Simulation summary

Crystal, Space group, Case, Theory, Calculated band gap [eV], measured
LaAu, Cmcm, -, PBE, 0.00, -
W2S3Se, P3m1, -, HSE06@PBE, 1.26, -
YSc2InN4, P4mm, "-2.25% biaxial strain in the (001) plane, other dimensions held", PBEsol, 0.25, -
Na4B2O5, C2/c, -, LDA, 3.43, -
zinc blende SiGe, -, -, HSE06, 1.09, "Si0.5Ge0.5 (alloy, amorphous): optical gap = 1.45 eV (film, hydrogenated a-Si,Ge:H, about 50 at.% Ge, glow discharge, Tauc plot)"
ScAl5N6, P3m1, -, GW (G0W0 from PBE), 4.52, -
CdMgSSe, P3m1, +0.5% biaxial strain in the (11-20) plane, LDA, 1.12, -
InGaN2, P3m1, -, PBE0@PBE, 1.96, "In0.5Ga0.5N (alloy, wurtzite, P63mc): band gap = 1.75 eV (film, 295 K, optical absorption)"
InGaSeTe, Fmmm, +3.6% uniaxial strain along [100], r2SCAN, 0.15, -
Hf3N4, Fd-3m, -, PBE, 0.92, "Hf3N4 (cubic Th3P4 type, I-43d): band gap = 1.8 eV (nearly direct; spectroscopy combined with theory, soft X-ray spectroscopy)"
Rb2AgPO4, P21/m, -, HSE06@PBE, 3.97, -
TiO2-II, -, +3% biaxial strain in the (010) plane, vdW-DF-cx, 2.29, "TiO2 (Pbcn): band gap = 3.18 eV (powder, nanostructure, valence-loss EELS and UV-VIS diffuse reflectance)"
S, P3221, at 1 GPa, HSE06, 2.59, "S (orthorhombic, Fddd) at ambient pressure: band gap = 2.6 eV"
YSc2N3, P4/mmm, +0.75% biaxial strain in the (100) plane, PBEsol, 0.00, -
Sn8S3Se3Te2, Pm, -, HSE06@PBE, 0.71, -
Sc4O4TeSe, Cmmm, -, LAK, 0.99, -
Mg2CdHgTe4, Cm, -, PBEsol, 1.01, -
CuAuSn8, C222, -, PBE, 0.00, -
Mg3Cu5, C222, +2% uniaxial strain along [001], PBEsol, 0.00, -
MgSn3O4, P4mm, -, HSE06, 1.71, -
K2WO4, C2/m, -0.8% biaxial strain in the (001) plane, PBE0@PBE, 7.01, -
Cu2ScAlO4, P-6m2, +3% biaxial strain in the (11-20) plane, PBEsol, 1.57, -
CdS, P3m1, -, PBE, 1.06, "CdS (phase not stated): band gap = 2.42 eV (direct, bulk)"
SnGe3C4, P3m1, -, GLLB-SC, 2.62, -